DFT results

According to LDA, W at the Mo position (WMo) in orthorhombic Mo$_{2}$C (12.5% W doping) has an a-axis length of 4.691 Å, a lattice parameter b of 5.970 Å, a c of 5.149 Å, an average of the 3 shortest interatomic distances from the doping site of 2.086 Å and a lattice volume change on a per-atom basis of 0.100 %.
At the r2SCAN level, Pb$_{6}$SeS$_{2}$Te$_{3}$ [Cm] (remark: doubtful) shows an electron band mass of 0.18 m_0.
According to PBE, a 2D form of TiZrHfSe$_{6}$ has an EA of 5.23 eV.
At the r2SCAN level, a PtCoGeSi(010) slab [Pmc2$_{1}$] (slab thickness = 6.0 Å) shows an E$_{vac}$ − E$_{F}$ of 4.60 eV.
Experimentally, TiO2 (rutile, P42/mnm) has a mean surface energy of 2.2 J/m² (surface enthalpy). At the PET-MAD-S 1.6 (machine-learned potential) level, a rutile TiO$_{2}$(101) slab [P4$_{2}$/mnm] (slab thickness = 5.0 Å) shows a specific surface energy of 1.08 J/m2.
At the PBE level, Ba$_{6}$SiGeO$_{10}$ [I$\bar{4}$2m] shows a ρ$_{calc}$ of 5.693 g/cm³, a ⟨d$_{NN}$⟩ of 2.160 Å, an a-axis length of 7.401 Å, a c of 11.55 Å, an average distance from Ge to its 4 nearest neighbors of 1.778 Å and an average distance from Si to its 4 nearest neighbors of 1.662 Å.
According to LDA, SnSSe [P$\bar{3}$m1] has a mean atomic volume of 23.2 Å3/atom.
At the MS2 level, P at the Si position (PSi) (next to 4 Sn) in SiSn [R3m] (25% P doping) shows a density of electronic states g(E) within roughly 0.4 eV on either side of the Fermi level of 0.169 states/eV per atom.
According to HSE06@PBE, scheelite WSrO$_{4}$ has a computed largest spacing between adjacent energy levels near the Fermi level of 6.360 eV and a computed highest occupied to lowest unoccupied eigenvalue gap of 6.360 eV.
According to PBE, a neutral missing Ta atom (VTa) in Ti$_{3}$TaN$_{4}$ [P$\bar{3}$m1] (32-atom supercell, elemental reference states) has an E$_{form}$ of 2.16 eV.
Measurements on B6O (R-3m) find a volume of 7.37 Å³/atom (diffraction). According to MACE-MPA-0 (machine-learned potential), B6O [R-3m] has a mean atomic volume of 7.2 Å3/atom.
According to PBEsol, TiHfSi$_{4}$ [Pm] (remark: doubtful) has a c of 7.181 Å.